DFT results

formula, symmetry, system, functional, remark, result, experiment
lanthanum iridium boride LaIr4B4, P4_2/n, "(001) face, 5.9 Å thick film", MS0, -, electron work function 4.3 eV, -
niobium tungsten silicide Nb2WSi2, P4/mbm, "(100) face, 13.1 Å thick film", r²SCAN, -, average nearest-neighbor distance 2.513 angstrom; slab thickness d between the centres of the outermost atoms 11.84 angstrom; shortest interatomic distance 2.411 angstrom, -
Nb2Ni2GeSi, Pmc21, "(110) surface, 9.8 Å film", vdW-DF-cx, doubtful: it includes the strain energy of another functional's geometry, E_surf 3.0 J m-2, -
ordered Ga0.25Al0.75Sb, Cc, -, HSE, -, calculated maximum bandgap in the neighbourhood of the Fermi energy 1.607 eV; calculated E_gap (HOMO-LUMO) 1.607 eV, -
BaOsFeO6, P312, -, HSE, doubtful, maximum local spin moment 1.243 μ_B, -
calcite-type TiBO3, -, "neutral oxygen vacancy (VO), relative to the pure elements, supercell of 40 atoms", GGA-PBEsol, -, formation enthalpy 6.3 eV, -
ScTlGeCl6, P312, "(11-20) face, 10.0 Å thick film", HSE, -, calculated band gap E_g 4.3 eV, -
CoNiCuAl2 intermetallic, P3m1, "substitutional lithium impurity at the copper site (LiCu), 1/6 substitution", BLYP, -, electronic density of states near the Fermi level (within about 0.4 eV) 0.577 states/eV per atom, -
Sc4Co15NiAl4 intermetallic, R3m, -, optPBE-vdW, -, electronic density of states near the Fermi level (within about 0.4 eV) 1.215 states/eV per atom; spin polarization around the Fermi energy -42.62 %; maximum local spin moment 1.005 μ_B, -
Ti2CrN3, P-3m1, "neutral Cr vacancy, 48-atom cell, from the pure elements", r²SCAN, -, formation enthalpy 1.4 eV, -
Ca2PdAu intermetallic, Fm-3m, "(110) face, 12.5 Å thick film", HISS+SOC, doubtful: it includes the strain energy of another functional's geometry, E_surf 0.7 J m-2, -
hexagonal LaH3O3, P6_3/m, "neutral lanthanum vacancy (VLa), relative to the pure elements, supercell of 28 atoms", LAK, doubtful: it includes the strain energy of another functional's geometry, formation enthalpy 15.3 eV, -
strontium manganese nickel germanide SrMnNiGe2, I-4m2, "(100) face, 4.1 Å thick film", HSE12s, doubtful: it includes the strain energy of another functional's geometry, E_surf 0.7 J m-2, -
Mg3SSe2, Immm, -, HSE, -, calculated band gap E_g 2.9 eV, -
In2BP3, I-4m2, "(100) surface, 7.5 Å film", r²SCAN, -, average nearest-neighbor distance 2.257 angstrom; slab thickness d between the centres of the outermost atoms 6.237 angstrom; shortest interatomic distance 1.927 angstrom, -
Mg2MoPd9 intermetallic, P4/mmm, "substitutional indium impurity at the magnesium site (InMg), 1/8 substitution", optPBE-vdW, -, electronic density of states near the Fermi level (within about 0.4 eV) 0.759 states/eV per atom, -
Ta3W3Mo intermetallic, Cm, "substitutional bismuth impurity at the tungsten site (BiW) (site 1 of 3), 1/12 substitution", r²SCAN, -, lattice parameter a 4.604 angstrom; lattice parameter b 3.238 angstrom; unit-cell parameter c 16.06 angstrom; average nearest-neighbor distance at the 14-coordinate dopant site 3.000 angstrom; atomic volume change ΔΩ/Ω_0 1.721 %, -
Tl3Cu3Ta2S8, P1, "As substituting for S (site 1 of 4), 1 in 16", r2SCAN+rVV10, -, calculated maximum bandgap in the neighbourhood of the Fermi energy 1.462 eV; calculated E_gap (HOMO-LUMO) 0.274 eV, -
FeIr2Pd intermetallic, R3m, -, PBEsol+DMFT, -, maximum dynamically screened moment of a d shell in the paramagnetic state 1.308 μ_B; instantaneous d-shell moment (maximum over sites) 2.188 μ_B; quasiparticle mass enhancement factor m*/m_b 1.896, -
ordered ZnS0.8Se0.2, I-4m2, "(100) face, 7.7 Å thick film", r²SCAN, -, conduction band minimum below the vacuum level 3.4 eV, -
MgVCo2 intermetallic, P4/mmm, -, GGA-PBEsol, -, bulk modulus B_0 141 GPa, -
WFe2Ni, P4/mmm, "Al substituting for Fe, 1 in 16", r²SCAN, -, ΔE_sub -0.1 eV, -
Ca2Sn2AsP, -, "thin (110)-oriented layer, thickness ≈ 12 Å", DFT-LDA, -, electronic density of states near the Fermi level (within about 0.2 eV) 0.287 states/eV per atom, -
hexagonal ZnTe, P6_3mc, -, Stillinger-Weber (force field), -, volume 28 Å³/atom, volume = 27.59 Å³/atom (diffraction)